Simulation summary

nevskite (BiSe) (P$\bar{3}$m1), biaxial ε$_∥$ = +0.5%, (0001) plane by PBE+D3(BJ) -> energy relative to the unstrained cell 0.297 meV/atom, mean in-plane stress, positive in tension 0.381 GPa
2H-AlN by MACE-MPA-0 (machine-learned potential) -> volume 10.7 Å³/atom [observed: volume 10.43 Å³/atom (diffraction)]
Al$_2$CoNi (R3m) by EAM (force field) (remark: doubtful: it relaxed to a cell whose proportions differ from the given one's by over 8%) -> volume 13.7 Å³/atom
Ge3As4 (P-43m) by PBE -> volume 24.2 Å³/atom